* Sr2RaBr6 (P-3m1): r2SCAN+rVV10 atomic volume 35.5 Å³/atom
* InAu2LaSi (I4mm): DFT (r2SCAN) atomic volume 21.9 Å³/atom
* Ag2CaSrAs2 (P-3m1): hybrid DFT (HSE06) atomic volume 23.8 Å³/atom
* VLiO3 (R3c): DFT (r2SCAN) atomic volume 9.4 Å³/atom
* AuV3N (Pm-3m): DFT (PBEsol) atomic volume 12.1 Å³/atom
* K3As (P63/mmc): DFT (r2SCAN) atomic volume 37.2 Å³/atom [measured: volume = 36.99 Å³/atom (diffraction)]
* KBa2Nb3O10 (I4mm): DFT (r2SCAN) atomic volume 14.7 Å³/atom
* Li4Ni3Fe4O11 (I4mm): r2SCAN+U atomic volume 8.8 Å³/atom
* LiNaCO3 (P1): DFT (r2SCAN) atomic volume 10.7 Å³/atom [measured: volume = 10.78 Å³/atom (295 K, diffraction)]
* HfLi2Cs2Te4 (C222): r2SCAN+rVV10 atomic volume 37.1 Å³/atom
* alpha-WO3 (P4/ncc): r2SCAN+D4 atomic volume 13.4 Å³/atom [measured: volume = 13.74 Å³/atom (diffraction)]
* CsBrO3 (R3m): DFT (PBE) atomic volume 22.3 Å³/atom
* AuCuI4 (P42/mcm): r2SCAN+rVV10 atomic volume 37.8 Å³/atom
* TlCsI4 (I4/mcm): r2SCAN+rVV10 atomic volume 49.7 Å³/atom
* HfK4Se4 (I-42m): hybrid DFT (HSE06) atomic volume 49.5 Å³/atom
* PbBa2O (I4/mcm): DFT (PBE) atomic volume 35.1 Å³/atom
* Ba3Cr3N8 (P3m1): DFT (r2SCAN) atomic volume 14.9 Å³/atom
* Al5CrO6(OH)6 (Cm): r2SCAN+U atomic volume 8.2 Å³/atom
* TlCsCl3 (Fm-3m): HSEsol atomic volume 33.8 Å³/atom
* GeAs2Te (R-3m): r2SCAN+rVV10 atomic volume 25.0 Å³/atom
* ordered Rb2.5Na0.5I2 (I4/m): r2SCAN+rVV10 atomic volume 52.2 Å³/atom
* Zr5Sn3C (P63/mcm): DFT (PBE) atomic volume 20.4 Å³/atom [measured: volume = 19.82 Å³/atom (diffraction)]
* HfSr2GeO6 (P4/mbm): r2SCAN+rVV10 atomic volume 12.2 Å³/atom
* Nb5P3N (P63/mcm): DFT (r2SCAN) atomic volume 14.1 Å³/atom
* MgSbO2Cl (P21/c), no spin: DFT (r2SCAN) atomic volume 17.1 Å³/atom
* CaCdZn (Imm2): DFT (r2SCAN) atomic volume 23.4 Å³/atom
* MnMgLa2O6 (Fm-3m): r2SCAN+U atomic volume 11.5 Å³/atom
* LuCoNi2B2 (Cmmm): DFT (r2SCAN) atomic volume 10.6 Å³/atom
* NaB2F7 (P1): DFT (r2SCAN) atomic volume 13.9 Å³/atom
* CsAgCl3 (I4/mmm): HSEsol atomic volume 27.8 Å³/atom [measured: volume = 28.23 Å³/atom (diffraction)]
* Y2B3C2 (Cmmm): DFT (PBE) atomic volume 12.1 Å³/atom [measured: volume = 12.16 Å³/atom (diffraction)]
* MoSi2N4 (P63/mmc), no spin: DFT (r2SCAN) atomic volume 10.4 Å³/atom